First-principles data

DFT-r2SCAN gives the yttrium tungsten manganese silicide YWMnSi2 [I-4m2] an ε′(633 nm) of 5.9 and an imaginary part of the dielectric function at 633 nm of 21.

r2SCAN shifted to the HSE06 gap predicts that RaGdCuO2(BO3) [P4bm] has a static refractive index n(0) of 2.06, an electronic dielectric constant of 4.23, a n(589 nm) of 2.15, a long-wavelength birefringence of 0.281, a birefringence Δn at 589 nm of 0.392 and a Vd of 12.

DFT-r2SCAN gives the Sr-Mg-Zn-In compound SrMg2Zn2In2 [R-3m] a volume of 24.2 Å3/atom.

DFT-r2SCAN predicts that ZrTaCu [P4/nmm] (remark: metallic, and in good metals electrons carry most of the heat) has a ratio of bulk to shear moduli (K/G) of 2.69, a longitudinal wave velocity of 4.49 km/s, a shear wave velocity of 2.24 km/s, a mean sound velocity vm of 2.51 km/s, a θD of 288 K and a κL,min of 0.74 W/(m K).

GW (G0W0@r2SCAN) gives CaGeO3 perovskite [Pnma] a calculated Eg of 4.53 eV.

DFT-r2SCAN gives cubic ZrO2 [Fm-3m] a number of electrons in occupied 4d states per Zr atom of 1.7, a zirconium 4d band centre (filled states only, valence band top at zero) of -3.70 eV, a number of electrons in occupied 2p states per O atom of 4.9 and an oxygen 2p band centre (filled states only, valence band top at zero) of -2.60 eV.

r2SCAN+U predicts that the sodium indium plutonium chloride NaInPu2Cl8 [P2/m] has a magnetization M of 0.00 μ_B/atom.

DFT-r2SCAN predicts that MnRh5Se8 [F-43m] has a mean Mn spin magnetic moment including the spin polarization it induces of 4.14 μB.

DFT-HSE06 gives the strontium scandium selenide SrSc2Se4 [Cmcm] a calculated Eg of 1.35 eV.

DFT-r2SCAN gives the titanium tungsten germanide Ti4WGe3 [I4/mcm] a volume of 15.7 Å3/atom.

DFT-HSE06 predicts that xieite (FeCr2O4) has a calculated Eg of 2.41 eV. Measurements on FeCr2O4 (Fddd) find a band gap of 2.5 eV (single crystal, 10 K, optical conductivity onset from reflectivity).

r2SCAN+U predicts that LiV2O5 [Pnma] has an elastic shear modulus of 36.0 GPa, an E-modulus of 93.0 GPa, a transverse contraction ratio of 0.29, a density of 3.39 g/cc, an incompressibility K of 68.6 GPa and a universal elastic anisotropy index of 1.2.

DFT-r2SCAN predicts that the Ti-Ta-Rh compound Ti5TaRh6 [Immm] has a ⟨q_Bader⟩(Ti) of 1.43 e, a ⟨q_Bader⟩(Ta) of 0.78 e and a ⟨q_Bader⟩(Rh) of -1.32 e.

DFT-r2SCAN gives the Sc-Mg-Zr compound Sc2Mg3Zr2 [Cmmm] a Bader volume averaged over Sc sites of 16.0 Å³, a Bader volume averaged over Mg sites of 24.1 Å³ and a Bader volume averaged over Zr sites of 30.1 Å³.

r2SCAN+rVV10 gives the barium bismuth arsenide Ba2BiAs2 [Cmmm] (remark: elastically unstable) a density of 6.60 g/cc.

DFT-HSE06 predicts that the sodium silver neptunium chloride NaAg2NpCl8 [P-1] has a calculated Eg of 0.48 eV.

DFT-r2SCAN predicts that the La-Ir-Al compound LaIrAl [Pbcm] has a formation enthalpy of -0.88 eV atom⁻¹.

DFT-r2SCAN gives the V-Rh-Zn compound VRh5Zn2 [I4/mmm] a formation enthalpy of -0.40 eV atom⁻¹.

DFT-r2SCAN predicts that the calcium zinc germanide Ca2ZnGe3 [Pmm2] has a volume of 22.2 Å3/atom.

DFT-r2SCAN gives the Zn-Al compound ZnAl2 [P-3m1] a (ρλ)_max (worst transport axis) of 6.35 ×10⁻¹⁶ Ω m².

DFT-r2SCAN gives Na2U2SiO8F2 [I41/amd] an electron mass m* in the basal (ab) plane of 25 m_e.

DFT-r2SCAN predicts that the sodium magnesium vanadium oxide NaMg2V3O10 [P-1] has a density of states effective mass for electrons of 19 m_e, an electron effective density of states (Nc) at 300 K of 2.1e+21 per cm³, an energy difference between the first and second conduction bands of 0.00 eV, an effective mass of holes of 9.4 m_e, a hole density-of-states effective mass of 9.1 m_e and a hole effective density of states (Nv) at 300 K of 6.9e+20 per cm³.

DFT-r2SCAN gives the Zr-Ni-Zn compound Zr2Ni2Zn [P4/mbm] an orbital-resolved DOS at EF for Zr 4d (eV⁻¹ per Zr atom) of 1.17, an orbital-resolved DOS at EF for Ni 3d (eV⁻¹ per Ni atom) of 0.35 and an orbital-resolved DOS at EF for Zn 3d (eV⁻¹ per Zn atom) of 0.019.

DFT-r2SCAN gives Zr3Ir2CuZn2Al [Amm2] an interband ε2 at 3 eV of 14 and an interband ε2 at 5 eV of 10.